When T′-phase Nd2CuO4 is calculated with GGA-PBE, the mean atomic volume is 13.4 Å³/atom. As measured, it has a volume of 13.57 Å³/atom (293 K, diffraction).